First-principles data

compound	space group	case	experiment	method	result
rock-salt CsCl	Fm-3m	-1% uniaxial strain along [111]	unstrained CsCl (Fm-3m): volume = 43.24 Å³/atom (diffraction)	CHGNet 0.3.0 (machine-learned potential)	volume 44.9 Å³/atom
BaCaHfTiO6	I-4	at 2.5 GPa	-	LDA	lattice constant a 5.524 Å; lattice constant c 8.012 Å; density 6.788 g/cm³; mean distance to the nearest neighbour 2.079 Å; shortest distance from Ti to its first shell of neighbours 1.946 Å; longest distance from Ti to its first shell of neighbours 1.957 Å
Sr3VMnO8	R3m, no. 160	+3% biaxial strain parallel to (0001)	-	PBEsol+U	net magnetic moment 0.15 μB/atom
BaSrTi2O6	Amm2	-	BaSrTi2O6 (alloy, Pm-3m): smallest direct gap = 3.96 eV (film, optical transmittance)	HSE06	calculated smallest direct gap 3.798 eV
ordered W0.5Mo0.5	Cmmm, no. 65	+1.5% biaxial strain parallel to (010)	-	PBE	volume 16.2 Å³/atom
orthorhombic PVO4	Cmcm, no. 63	(001) plane strained biaxially by -2.25%, remaining dimensions unchanged	-	r2SCAN	net magnetic moment 0.33 μB/atom
ordered ZnS0.5Se0.5	R3m, no. 160	uniaxial strain ε = +1.5% along [1-100]	-	HSE06@PBE	calculated band gap 2.30 eV
MnPtP	F-43m, no. 216	-	-	PBEsol	density of states within about 0.2 eV of the Fermi level 0.331 states/eV per atom; mean Fermi velocity 5.297 10⁵ m/s; spin polarisation near the Fermi level 99.24 %; shear modulus (Hill average) 6.48 GPa; Young's modulus (Hill average) 19.17 GPa; elastic constant C11 155.9 GPa
ordered In0.5Ga0.5S	R3m, no. 160	-2% biaxial strain parallel to (0001)	-	LDA	volume 22.1 Å³/atom
ZnTe (zinc telluride)	P63mc, no. 186	uniaxial strain ε = -0.5% along [0001]	unstrained ZnTe (cubic, F-43m): density = 5.51 g/cm³ (298 K)	PBEsol	lattice constant a 4.280 Å; lattice constant c 13.95 Å; density 5.793 g/cm³; mean distance to the nearest neighbour 2.615 Å; shortest distance from Zn to its first shell of neighbours 2.611 Å; longest distance from Zn to its first shell of neighbours 2.624 Å
NbCoCu	Imma, no. 74	uniaxial strain ε = +1.2% along [001]	-	PBEsol	density of states within about 0.2 eV of the Fermi level 1.294 states/eV per atom; spin polarisation near the Fermi level 3.97 %; largest spin moment on one atom 0.145 μB; energy relative to the unstrained cell 1.097 meV/atom; uniaxial stress, positive in tension 2.263 GPa
ordered Ga0.75Al0.25P0.75Sb0.25	Pmm2, no. 25	-	-	GW (G₀W₀@PBE)	calculated smallest direct gap 1.392 eV
Fe2InP	P21, no. 4	-1.6% biaxial strain parallel to (100)	-	PBEsol	volume 13.3 Å³/atom
ordered InCl0.5Br0.5	P4/mmm, no. 123	-	-	HSE06@PBE	calculated band gap 1.70 eV
ThGa2	I41/amd, no. 141	+1.6% biaxial strain parallel to (001)	-	PBEsol	energy relative to the unstrained cell 6.219 meV/atom; mean in-plane stress, positive in tension 2.860 GPa
SnPtSe4	P-3m1	+0.5% uniaxial strain along [11-20]	-	LDA	density of states within about 0.2 eV of the Fermi level 0.198 states/eV per atom